[PET-MAD-S 1.6 (machine-learned potential)] ordered Ba0.5Sr0.5BF5 in Imm2: volume per atom = 13.0 Å³/atom
[MACE-MPA-0 (machine-learned potential)] Co2GeLaN in Cmcm: volume per atom = 14.3 Å³/atom
[DFT (PBEsol)] Mg2Cd2Zn4Te5Se3 in Pm: volume per atom = 28.5 Å³/atom
[DFT (PBEsol)] Hf2CSb in R-3m: volume per atom = 17.2 Å³/atom
[GFN1-xTB (tight binding)] Nb3S2 in I4/mmm (remark: doubtful: it relaxed to a cell whose proportions differ from the given one's by over 8%): volume per atom = 16.5 Å³/atom
[DFT (PBEsol)] Ba2Ge4PbRh2Sn in Amm2: volume per atom = 22.7 Å³/atom
[PET-OMat-S (machine-learned potential)] Ba2SiTe4 in P21/m: volume per atom = 39.0 Å³/atom
[DFT (PBEsol)] WNi6Cu5 in Cmmm: volume per atom = 11.2 Å³/atom
[DFT (PBEsol)] Co4CrFe3Mn3Si5 in R3m (remark: doubtful): volume per atom = 10.6 Å³/atom
[DFT (PBEsol)] C4SiTaZr2 in P3m1: volume per atom = 14.0 Å³/atom
[r2SCAN meta-GGA] Pb3ZnSTeSe2 in Amm2: volume per atom = 29.8 Å³/atom
[DFT (PBEsol)] O4SrY in C2/m: volume per atom = 14.3 Å³/atom
[r2SCAN meta-GGA] Si3Y2 in C2/m: volume per atom = 19.9 Å³/atom
[PET-OMat-S (machine-learned potential)] Nb3Se4 in P63/m: volume per atom = 22.4 Å³/atom [experiment: volume 21.48 Å³/atom (diffraction)]
[r2SCAN meta-GGA] Ba2LaAcO4I2 in Amm2: volume per atom = 26.7 Å³/atom
[PET-OMAD-S (machine-learned potential)] ordered Ba0.5Sr0.5Cd2 in F-43m: volume per atom = 27.8 Å³/atom
[DFT (PBEsol)] CSc2 in R-3m: volume per atom = 17.3 Å³/atom
[r2SCAN meta-GGA] Al3Mg3Zn in P63/m: volume per atom = 18.1 Å³/atom
[Stillinger-Weber (force field)] ordered Cd0.6Zn0.4S in C2: volume per atom = 22.7 Å³/atom
[rev-vdW-DF2] AlS in C2/m: volume per atom = 21.9 Å³/atom
[r2SCAN+D4] Zn5S3Se2 in C2: volume per atom = 20.5 Å³/atom
[r2SCAN meta-GGA] N2SeTi2 in C2/m: volume per atom = 12.8 Å³/atom
[DFT (PBEsol)] Ni3PtSi4 in P21/m: volume per atom = 12.6 Å³/atom
[DFT (PBEsol)] L12 FeNi3: volume per atom = 10.6 Å³/atom [experiment: volume 11.14 Å³/atom (diffraction)]
[MACE-MPA-0 (machine-learned potential)] CCo2FeSc in P4/mmm: volume per atom = 11.1 Å³/atom
[HSE06 hybrid DFT] ordered K0.5Na0.5CdSb in P-3m1: volume per atom = 30.7 Å³/atom
[DFT (PBEsol)] ordered V2Mo0.25W0.75Ni in I4/mmm: volume per atom = 13.0 Å³/atom
[rVV10] WHfS4 in C2/m: volume per atom = 20.3 Å³/atom
[r2SCAN meta-GGA] Co4IrTi in F-43m (remark: doubtful): volume per atom = 12.1 Å³/atom
[r2SCAN+SOC] Mg2Pd2Ga3 in C2/m: volume per atom = 17.0 Å³/atom
[N12] GeIrMn2Sc3Sn2 in Pm: volume per atom = 17.6 Å³/atom
[PET-MAD-S 1.6 (machine-learned potential)] CdHg2Se4Sn in I-42m: volume per atom = 31.5 Å³/atom